Simulation summary

crystal  symmetry  case  experiment  functional  result
TiBe  Pm-3m  -  -  DFT (r2SCAN)  bulk modulus 130 GPa
Mg2VNi3Sb3  Imm2  -  -  DFT (r2SCAN)  energy of formation -0.43 eV/atom
MgNiGa  Cmcm  -  -  DFT (r2SCAN)  volume 14.4 Å³/atom
Sm2Bi  Pnma  -  -  DFT (r2SCAN)  energy of formation -0.77 eV/atom
titanium(III) oxychloride  Pmmn  -  -  r²SCAN+U  largest atomic moment 0.68 μB; magnetisation 0.00 T; lead of parallel spins over the best other order -9 meV per magnetic atom
TiP2O6  P-31c  -  -  r²SCAN+rVV10  density 2.98 g/cm³; energy above competing phases 40 meV/atom; cohesive energy 5.85 eV/atom
SrLaDyMgS5  Cmc21  -  -  DFT-PBE  density 4.47 g/cm³
Sc5Mg3Rh2Cd2  F-43m  -  -  DFT-PBEsol  energy of formation -0.45 eV/atom
NaBaAs  P4/nmm  -  -  r²SCAN+rVV10  volume 29.8 Å³/atom
CsTaVO5  C2/m  -  -  DFT (r2SCAN)  volume 15.5 Å³/atom
potassium ferrite  I-42d  -  -  r²SCAN+U fit to orders  magnon bandwidth by the fit to orders 127 meV; Curie-Weiss temperature by the fit to orders -1283 K; magnon speed by the fit to orders 38.2 km/s; mean-field Néel temperature by the fit to orders 1227 K
AlB2-type uranium diboride  -  -  shear modulus 130 GPa, Young's modulus 316.3 GPa (polycrystal, resonant ultrasound)  DFT (r2SCAN)  shear modulus 214 GPa; Young's modulus 476 GPa
Cs3P7  P41  -  -  hybrid DFT (HSE06)  volume 35.6 Å³/atom
HfMnH7  R3m  -  -  DFT-PBE  net moment 0.00 μB/atom
tavorite-type basic iron sulfate  -  -  -  r²SCAN+U+rVV10  net moment 0.00 μB/atom
MnCu3As  P4/nmm  -  -  r²SCAN+rVV10  largest atomic moment 3.80 μB; magnetisation 0.00 T; size of the spin polarisation at Fermi level 0.0 %; lead of parallel spins over the best other order -122.1 meV per magnetic atom
CsBaYCl6  P-6  -  -  r²SCANh  energy of formation -2.65 eV/atom
NaZn(SO4)F  C2/c  -  -  hybrid DFT (HSE06)  energy of formation -1.87 eV/atom
CaBeH4  Cmcm  -  -  hybrid DFT (HSE06)  calculated least direct gap 5.15 eV
Mg2Hf3Ta2O13  P1  non-spin-polarized  -  DFT-PBE  energy of formation -3.06 eV/atom
Cu2InGaSe4  I-4  -  -  HSEsol  energy of formation -0.61 eV/atom
Rb2Be2O3  Pnma  -  -  r²SCAN+rVV10  density 3.67 g/cm³; energy above competing phases 5 meV/atom; cohesive energy 4.88 eV/atom
ZnGaBS4  I-4  -  -  r²SCANh  net moment 0.00 μB/atom
Li4Ba3As4  Immm  -  -  HSEsol  volume 23.4 Å³/atom